DFT results

L10 CoPt in P4/mmm, +1.2% uniaxial strain along [110] / r²SCAN / unit-cell edge length a 2.680 Å / length of lattice vector c 3.725 Å / density 15.77 g/cm³ / average nearest-neighbor distance 2.644 Å / smallest first-neighbour distance of cobalt 2.644 Å / distance from Co to its farthest first-shell neighbor 2.680 Å; vs experiment: unstrained CoPt (P4/mmm): a = 2.691, c = 3.684 Å (diffraction); unstrained CoPt (phase not stated): density 15.7 g/cm³ (X-ray density)
In4NAs3 in R3m, rhombohedral, -2.4% biaxial strain parallel to (0001) / r²SCAN / unit-cell edge length a 4.029 Å / length of lattice vector c 41.37 Å / density 5.978 g/cm³ / average nearest-neighbor distance 2.441 Å / smallest first-neighbour distance of arsenic 2.558 Å / distance from As to its farthest first-shell neighbor 2.643 Å
In2Si2O7 in C2/m, monoclinic, uniaxial [001] strain of +1% / HSE / unit-cell edge length a 6.619 Å / b-axis lattice constant 8.606 Å / length of lattice vector c 4.763 Å / density 4.998 g/cm³ / average nearest-neighbor distance 1.715 Å / smallest first-neighbour distance of oxygen 1.611 Å; vs experiment: In2Si2O7 (C2/m): a = 6.626, b = 8.604, c = 4.707 Å (single crystal, 300 K, single-crystal X-ray diffraction, on the paper's own axes); unstrained In2Si2O7 (C2/m): density 5112 kg/m³
NaO3 in P21, monoclinic, uniaxial [001] strain of -1% / r²SCAN / unit-cell edge length a 4.358 Å / b-axis lattice constant 4.118 Å / length of lattice vector c 6.075 Å / density 2.271 g/cm³ / average nearest-neighbor distance 1.598 Å / smallest first-neighbour distance of oxygen 1.340 Å
Zr3PdPt2Zn3In3 in Imm2, orthorhombic / r²SCAN / unit-cell edge length a 4.669 Å / b-axis lattice constant 14.01 Å / length of lattice vector c 6.553 Å / density 10.15 g/cm³ / average nearest-neighbor distance 2.820 Å / smallest first-neighbour distance of zinc 2.785 Å
Ba3V2O8 in R-3m, rhombohedral, P = 4 GPa / r²SCAN / unit-cell edge length a 5.683 Å / length of lattice vector c 21.16 Å / density 5.402 g/cm³ / average nearest-neighbor distance 1.916 Å / smallest first-neighbour distance of barium 2.584 Å / distance from Ba to its farthest first-shell neighbor 2.899 Å; vs experiment: Ba3V2O8 (R-3m) at ambient pressure: a = 5.78, c = 21.34 Å (single crystal, 298 K); Ba3V2O8 (Sr3(PO4)2 type, R-3m) at ambient pressure: density 5.2 g/cm³ (single crystal, X-ray density, X-ray diffraction)
AlSH in P1, triclinic / r2SCAN+D3(BJ) / unit-cell edge length a 3.556 Å / b-axis lattice constant 3.556 Å / density 1.753 g/cm³ / average nearest-neighbor distance 1.784 Å / average bond length from S to its 3 closest atoms 2.305 Å
MgCd4S2Se3 in Imm2, orthorhombic, +3% biaxial strain parallel to (001) / r²SCAN / unit-cell edge length a 4.366 Å / b-axis lattice constant 4.375 Å / length of lattice vector c 28.44 Å / density 4.738 g/cm³ / average nearest-neighbor distance 2.583 Å / smallest first-neighbour distance of cadmium 2.571 Å
Hf2SnPtSe8 in P2/m, monoclinic, uniaxial [100] strain of +2.4% / r2SCAN+D3(BJ) / unit-cell edge length a 6.620 Å / b-axis lattice constant 3.741 Å / length of lattice vector c 12.11 Å / density 7.214 g/cm³ / average nearest-neighbor distance 2.626 Å / smallest first-neighbour distance of selenium 2.542 Å
AgPbTeF in P4/nmm, tetragonal / r²SCAN / unit-cell edge length a 4.272 Å / length of lattice vector c 9.941 Å / density 8.453 g/cm³ / average nearest-neighbor distance 2.742 Å / smallest first-neighbour distance of fluorine 2.573 Å / distance from F to its farthest first-shell neighbor 2.573 Å
LiMgPtSn in F-43m, cubic / r²SCAN / unit-cell edge length a 6.438 Å / density 8.587 g/cm³ / average nearest-neighbor distance 2.788 Å; vs experiment: a = 6.368 Å (powder X-ray diffraction)
SnGeBi2Te5 in R3m / r2SCAN+rVV10 / unit-cell edge length a 4.324 Å / length of lattice vector c 54.96 Å / density 6.982 g/cm³ / average nearest-neighbor distance 3.004 Å
ordered YSb0.2P0.8 in Immm, orthorhombic / r²SCAN / unit-cell edge length a 4.070 Å / b-axis lattice constant 5.818 Å / length of lattice vector c 20.52 Å / density 4.716 g/cm³ / average nearest-neighbor distance 2.843 Å
half-Heusler LuNiSb, P = 8 GPa / GGA-PBEsol / unit-cell edge length a 6.053 Å / density 10.65 g/cm³ / average nearest-neighbor distance 2.621 Å / smallest first-neighbour distance of lutetium 2.621 Å / distance from Lu to its farthest first-shell neighbor 2.621 Å / relative change in volume ΔV/V0 -6.240 %; vs experiment: LuNiSb (F-43m) at ambient pressure: a = 6.226 Å (295 K, powder X-ray diffraction)
Te2Se in R3m, rhombohedral, -1.2% biaxial strain parallel to (0001) / r2SCAN+D3(BJ) / unit-cell edge length a 4.014 Å / length of lattice vector c 19.58 Å / density 6.091 g/cm³ / average nearest-neighbor distance 2.886 Å / smallest first-neighbour distance of tellurium 2.832 Å / distance from Te to its farthest first-shell neighbor 2.993 Å
InScTe in P4/nmm, tetragonal / r²SCAN / unit-cell edge length a 4.636 Å / length of lattice vector c 8.642 Å / density 5.138 g/cm³ / average nearest-neighbor distance 3.093 Å / average bond length from In to its 5 closest atoms 3.517 Å
Ti3S3Se2Te in R3, rhombohedral, P = 1.5 GPa / r2SCAN+D3(BJ) / unit-cell edge length a 6.021 Å / length of lattice vector c 17.75 Å / density 4.696 g/cm³ / average nearest-neighbor distance 2.465 Å / smallest first-neighbour distance of selenium 2.556 Å / distance from Se to its farthest first-shell neighbor 2.556 Å
MoNb2W3 in P4/mmm / r²SCAN / unit-cell edge length a 3.200 Å / length of lattice vector c 9.646 Å / density 14.01 g/cm³ / average nearest-neighbor distance 2.764 Å / average bond length from Mo to its 8 closest atoms 2.745 Å
Ag5Al in P4/mmm, tetragonal, P = 6 GPa / r²SCAN / unit-cell edge length a 2.868 Å / length of lattice vector c 11.73 Å / density 9.741 g/cm³ / average nearest-neighbor distance 2.787 Å / smallest first-neighbour distance of silver 2.725 Å / distance from Ag to its farthest first-shell neighbor 2.882 Å
CaCuAl in P-62m, hexagonal / r²SCAN / unit-cell edge length a 7.023 Å / length of lattice vector c 4.164 Å / density 3.658 g/cm³ / average nearest-neighbor distance 2.760 Å / shortest interatomic distance involving Cu 2.633 Å
galena (PbS) in Fm-3m, cubic / r2SCAN+rVV10 / unit-cell edge length a 5.942 Å / density 7.576 g/cm³ / average nearest-neighbor distance 2.971 Å; vs experiment: a = 5.936 Å (galena), density 7.6 g/cm³ (galena)
Ba2LaBiO6 in C2/m, monoclinic, uniaxial [010] strain of -3% / HSE / unit-cell edge length a 10.73 Å / b-axis lattice constant 6.002 Å / length of lattice vector c 6.315 Å / density 7.166 g/cm³ / average nearest-neighbor distance 2.242 Å / smallest first-neighbour distance of lanthanum 2.344 Å
CrSe2 in Pa-3, cubic / r²SCAN / unit-cell edge length a 6.122 Å / density 6.078 g/cm³ / average nearest-neighbor distance 2.527 Å / average bond length from Se to its 4 closest atoms 2.592 Å
Cd2Hg2ZnSe5 in R3m, rhombohedral, -1.2% biaxial strain parallel to (10-10) / r²SCAN / unit-cell edge length a 4.310 Å / length of lattice vector c 52.06 Å / density 6.545 g/cm³ / average nearest-neighbor distance 2.588 Å / smallest first-neighbour distance of mercury 2.640 Å / distance from Hg to its farthest first-shell neighbor 2.651 Å
ordered InSe0.25S0.75 in Cm, monoclinic / r2SCAN+D3(BJ) / unit-cell edge length a 16.64 Å / b-axis lattice constant 3.916 Å / length of lattice vector c 6.776 Å / density 4.815 g/cm³ / average nearest-neighbor distance 2.539 Å / lattice parameter β (conventional cell) 97.77 degrees
Sr2Li2HfSe5 in C2/m, monoclinic / GGA-PBEsol (remark: doubtful) / unit-cell edge length a 13.64 Å / Li-site bond length averaged over the 4 nearest neighbours 2.538 Å
BeCN2 in I-4m2, tetragonal, +1.5% biaxial strain parallel to (001) / r²SCAN / unit-cell edge length a 3.016 Å / length of lattice vector c 8.542 Å / density 2.096 g/cm³ / average nearest-neighbor distance 1.359 Å / smallest first-neighbour distance of nitrogen 1.224 Å / distance from N to its farthest first-shell neighbor 1.224 Å
Li2ScO6I in R-3, rhombohedral, P = 8 GPa / r²SCAN / unit-cell edge length a 5.014 Å / length of lattice vector c 13.78 Å / density 4.678 g/cm³ / average nearest-neighbor distance 1.888 Å / Sc-site bond length averaged over the 6 nearest neighbours 2.070 Å
Ga3AlPN3 in Pm, +0.8% uniaxial strain along [100] / r²SCAN / unit-cell edge length a 5.469 Å / b-axis lattice constant 3.317 Å / length of lattice vector c 5.794 Å / density 4.885 g/cm³ / average nearest-neighbor distance 1.997 Å / smallest first-neighbour distance of phosphorus 2.212 Å
ordered Ge0.375Si0.625 in R3m, rhombohedral / r²SCAN / unit-cell edge length a 3.905 Å / length of lattice vector c 38.26 Å / density 3.533 g/cm³ / average nearest-neighbor distance 2.380 Å
CsKCd2P2 in C2/m, monoclinic / r²SCAN / unit-cell edge length a 7.644 Å / b-axis lattice constant 4.416 Å / length of lattice vector c 10.75 Å / density 4.200 g/cm³ / average nearest-neighbor distance 2.931 Å / average bond length from P to its 3 closest atoms 2.549 Å
BaPtTe in P-6m2, hexagonal / r²SCAN / unit-cell edge length a 4.664 Å / length of lattice vector c 4.651 Å / density 8.719 g/cm³ / average nearest-neighbor distance 2.981 Å